AlB2-type tungsten diboride by revPBE -> volume 8.9 Å³/atom [observed: volume 8.03 Å³/atom (diffraction)]
ordered Ge0.25Si0.75O2 in C2, ε_biax = +1% in the (001) plane by DFT (PBEsol) -> longest distance from O to its first shell of neighbours 1.762 Å, strain normal to the (001) plane 0.058 %
Cd2HgTe3 in I-4m2, ε_biax = -1.6% in the (001) plane by DFT (r2SCAN) -> volume 35.0 Å³/atom
MgY2NiAg in Cmmm, +4.5% biaxial strain in the (100) plane by PW91 -> theoretical band gap 0.00 eV
CSi11 in Cm by DFT (r2SCAN) -> volume 18.2 Å³/atom
AlSb in F-43m by hybrid DFT (HSE06) -> theoretical band gap 1.74 eV [observed: band gap 1.58 eV (sphalerite, 300 K, indirect)]
cubic rubidium germanium triiodide by PBE+SOC -> formation energy -0.88 eV/atom
Co3GePdSi3 in Pm by SevenNet-l3i5 (machine-learned potential) (remark: doubtful: it relaxed to a cell whose proportions differ from the given one's by over 8%; without LO-TO splitting) -> highest zone-center phonon 405 cm-1
magnesium selenate (MgSeO4) in Cmcm, +3% biaxial strain parallel to (001), zero out-of-plane strain by DFT (PBE) -> mean distance to the nearest neighbour 1.738 Å, shortest distance from Mg to its first shell of neighbours 2.058 Å, longest distance from Mg to its first shell of neighbours 2.239 Å
CGeSi2 in P3m1 by r2SCAN+SOC -> density of states at the Fermi level 0.179 states/eV per atom, mean Fermi velocity 4.591 10⁵ m/s
TaNbCN in P3m1, at 2.5 GPa by SCAN -> volume 10.7 Å³/atom
ordered Mo0.5W0.5O3 in P4mm, ε_biax = +1.5% in the (001) plane by DFT (r2SCAN) -> strain normal to the (001) plane -1.390 %
Ga2InSb3 in P6_3mc by DFT (LDA) -> shear modulus (Hill average) 26.94 GPa, Young's modulus (Hill average) 68.76 GPa, elastic constant C11 88.29 GPa, elastic constant C12 35.36 GPa, elastic constant C13 26.16 GPa, elastic constant C33 108.9 GPa
Pb3HfTi2O9 in P4mm by MACE-MPA-0 (machine-learned potential) -> shear modulus (Hill average) 22.03 GPa, Young's modulus (Hill average) 59.77 GPa, elastic constant C11 181.1 GPa, elastic constant C12 83.38 GPa, elastic constant C13 59.12 GPa, elastic constant C33 49.70 GPa
AlAsGaN in P3m1 by PET-OMat-S (machine-learned potential) -> volume 17.0 Å³/atom
SmV6Si6 in Cmcm by DFT (PBE) -> formation energy -0.48 eV/atom